Computed values

| Crystal | Space group | System | Theory | Cell volume per atom [Å^3/atom] | observed |
|---|---|---|---|---|---|
| ZrRuSi | P6̄2m, no. 189 | - | MACE-MPA-0 (machine-learned potential) | 16.2 | volume = 15.78 Å³/atom (diffraction) |
| WCoGe | P6̄2m, no. 189 | -3% biaxial strain in the (10-10) plane | PBEsol | 12.9 | - |